Formula	Symmetry	Case	Functional	Remark	Result	measured
Hf4Co2CuRh	P4/mmm, no. 123	-	DFT-PBEsol	-	spin polarization ratio near the Fermi energy -4.38 %; maximum site-projected spin moment 0.536 μB; ΔH_mix relative to Hf2CoRh (P4/mmm) and Hf2CoCu (P4/mmm) 4.089 meV atom⁻¹	-
Ni7Si	Fm-3m, no. 225	Ge_{Si} center, site fraction 1/4	rVV10	doubtful: the average over energy may be far from the value at the Fermi level itself, and can even change the other way	spin polarization ratio near the Fermi energy -38.60 %	-
fluorite plutonia	-	F_{O} center, site fraction 1/16	DFT-HSE06	doubtful	spin polarization ratio near the Fermi energy 100 %	-
Sc3MnS6	R3, no. 146	Hf_{Sc} center (site 1 of 3), site fraction 1/9	DFT-PBEsol	-	spin polarization ratio near the Fermi energy 81.41 %; net μ_spin per cell 13 μB; maximum site-projected spin moment 3.909 μB	-
FeRh2Al8	-	(001) film, ~11 Å thick, indexed on the ordered crystal's axes, outermost Al replaced by Ga	HISS	doubtful	spin polarization ratio near the Fermi energy 7.85 %	-
MnNi2	I41/amd, no. 141	(101) facet, 10.4 Å slab	r2SCAN+rVV10	doubtful	spin polarization ratio near the Fermi energy -56.05 %	-
Co3Ni4Al7	P4mm, no. 99	Fe_{Al} center (site 1 of 7), dopant: Fe, 7.14%	DFT-r2SCAN	-	spin polarization ratio near the Fermi energy -5.25 %; maximum site-projected spin moment 3.095 μB	-
MnCu2Al Heusler alloy	Fm-3m, no. 225	Si_{Al} center, dopant: Si, 25%	r2SCAN+rVV10	doubtful	spin polarization ratio near the Fermi energy -4.57 %	-
1T-vanadium(IV) selenide	P-3m1, no. 164	Cd_{V} center, site fraction 1/9	rVV10	doubtful	spin polarization ratio near the Fermi energy 13.63 %; net μ_spin per cell 1.187 μB; maximum site-projected spin moment 0.665 μB	-
Fe3Ir	Pmmn, no. 59	(100) facet, 6.0 Å slab	DFT-HSE06	-	spin polarization ratio near the Fermi energy -32.44 %; maximum site-projected spin moment 3.300 μB	-
MnAu2Ag6	C2/m, no. 12	-	r2SCAN+rVV10	doubtful	spin polarization ratio near the Fermi energy -14.78 %	-
Ir3Rh	-	(111) film, ca. 9 Å thick, outermost rhodium exchanged for iron	DFT-HSE06	-	spin polarization ratio near the Fermi energy 6.34 %; maximum site-projected spin moment 3.743 μB	-
Sc5MnCu4	P4/mmm	(110) surface, 6.7 Å film	DFT-HSE06	doubtful	spin polarization ratio near the Fermi energy -0.09 %	-
1T-tantalum disulphide	P-3m1, no. 164	Ni_{Ta} center, site fraction 1/9	r2SCAN+D3(BJ)	-	spin polarization ratio near the Fermi energy -3.37 %	-
TbB12	Fm-3m	-	DFT-r2SCAN	doubtful: differences from other cells or methods may come from unequal k-meshes, smearings or other settings	spin polarization ratio near the Fermi energy -74.64 %	-
MgSc3S	Pm-3m	Fe substituting for Mg, 1 in 8	DFT-HSE06	-	spin polarization ratio near the Fermi energy 2.44 %; net μ_spin per cell 1.565 μB; maximum site-projected spin moment 3.824 μB	-
Ti2FeRh5B2	P4/mbm	neutral B vacancy, 40-atom cell	DFT-PBEsol	doubtful	spin polarization ratio near the Fermi energy -23.43 %; net μ_spin per cell 15.95 μB	-
CrRu5Si4	P4/mmm	-	DFT-HSE06	not the ground state; doubtful	spin polarization ratio near the Fermi energy 28.29 %	-
CmPd3	-	(111) film, approx. 7 Å thick, with Pb on the outermost Cm sites	DFT (LDA)	-	spin polarization ratio near the Fermi energy -1.49 %; maximum site-projected spin moment 6.528 μB	-
TbPd2Sn	Fm-3m, no. 225	(110) facet, 9.5 Å slab	DFT-HSE06	-	spin polarization ratio near the Fermi energy 11.45 %; maximum site-projected spin moment 6.092 μB	-
gadolinium(III) hydride	P-3c1, no. 165	neutral Li_{i} center, 24-atom host supercell	DFT-HSE06	doubtful	spin polarization ratio near the Fermi energy 20.15 %	-
Co2FeSi	Fm-3m, no. 225	Nb_{Fe} center, site fraction 1/8	DFT (LDA)	doubtful	spin polarization ratio near the Fermi energy -57.30 %	-
Sr2NiZn2P3	P63/mmc, no. 194	Zr_{Sr} center, site fraction 1/12	DFT-r2SCAN	doubtful	spin polarization ratio near the Fermi energy -11.09 %; net μ_spin per cell 0.625 μB; maximum site-projected spin moment 0.173 μB	-
NpCo2	Fd-3m, no. 227	-	DFT-PBEsol	-	spin polarization ratio near the Fermi energy 48.59 %; maximum site-projected spin moment 2.351 μB	ordered moment 0.5 μB (powder, for Np, 5 K, polarized neutron diffraction at 60 kOe)